Ag2InScO4 in P-3m1 | mTASK | electron effective mass m*: 0.41 m_e
Zr2Ir3Cd2 in #166 | r2SCAN meta-GGA | minimum optical phonon frequency ω_min at the Γ point (imaginary modes negative): 71.39 cm^-1
Sr2CuIn3 in #8 | r2SCAN+SOC | formation energy: -0.46 eV/atom
HfPtPdCu in I-4m2, +0.8% biaxial strain in the (001) plane | HSE06 hybrid DFT | minimum optical phonon frequency ω_min at the Γ point (imaginary modes negative): 122.6 cm^-1
Cd2Hg2ZnS5 in #44 | HSE06 hybrid DFT | calculated minimum direct band gap: 1.356 eV
SrLaAgCu in #216 | r2SCAN meta-GGA | formation energy: -0.12 eV/atom
Y3PdLiAg in I4/mmm | r2SCAN meta-GGA | density of states within about 0.4 eV of the Fermi energy: 0.730 states/eV per atom | highest phonon frequency at q = 0 for the cell used in the calculation: 333.0 cm^-1 | ΔE_mix vs. P4/mmm Y3PdAg2 and P4/mmm Y3PdLi2: -19.95 meV atom⁻¹
Ni7Ag in #225 | OFR2 | formation energy: 0.15 eV/atom
LiAsF6 in #12 | DFT (PBEsol) | formation energy: -2.41 eV/atom
CsKZnSiTe4 in #23 | ωB97X | cell volume per atom: 36.2 Å3/atom
α-Zr in P63/mmc, +3% shear strain between [11-20] and [0001] | SCAN | calculated E_gap: 0.00 eV [observed: unstrained Zr (hexagonal, P63/mmc): band gap 0 eV (a metal, no gap)]
TiAlC2 in #123 | DFT-LDA | density of states within about 0.2 eV of the Fermi energy: 0.518 states/eV per atom | ⟨v_F⟩: 4.325 10⁵ m/s | G_Hill: 115.6 GPa | E_VRH: 298.7 GPa | elastic stiffness constant C11: 415.1 GPa | elastic stiffness constant C12: 187.4 GPa
TiVRu2 in P4/mmm | revTPSS | density of states within about 0.4 eV of the Fermi energy: 1.159 states/eV per atom
KNaCdO2 in #12 | B3LYP | minimum optical phonon frequency ω_min at the Γ point (imaginary modes negative): 52.90 cm^-1
pyrochlore Lu2V2O7, -2.4% [110] uniaxial strain | r2SCAN meta-GGA | magnetic moment per atom: 0.18 μ_B/atom [observed: Lu2V2O7 (Fd-3m): net moment 0.176 μB/atom (at 5 K, by magnetisation measurements, on a polycrystal)]
α-AgGaO2 in R-3m, +3% shear strain between [11-20] and [0001] | PET-OMAD-S+D3(BJ) (machine-learned potential) | elastic strain energy: 0.349 meV atom⁻¹ | shearing stress: 0.296 GPa
YRhAuCd in #47 | HSE06 hybrid DFT (remark: without LO-TO splitting) | maximum zone-center phonon frequency (no LO-TO splitting): 171 cm^-1
scheelite-type BaWO4 in I41/a, +2% biaxial strain in the (001) plane | DFT (PBEsol) | cell volume per atom: 16.8 Å3/atom
Ag3AuSe2 in R-3c | DFT (PBEsol) (remark: without LO-TO splitting) | maximum zone-center phonon frequency (no LO-TO splitting): 228 cm^-1
Nb5Cr in #65 | r2SCAN meta-GGA | cell parameter a: 4.709 Å | lattice parameter b: 13.34 Å | unit-cell edge length c: 3.239 Å | theoretical density: 8.428 g/cm³ | average nearest-neighbor distance: 2.686 Å
LaPdNiP2 in I-4m2 | MACE-MPA-0 (machine-learned potential) | compression modulus: 131 GPa
InSi2HS in #156 | rev-vdW-DF2 | compression modulus: 30 GPa
TiPd2O6 in #162 | PBE0 | calculated E_gap: 2.88 eV
NaGaGeO4 in #82 | DFT-LDA | cell volume per atom: 13.5 Å3/atom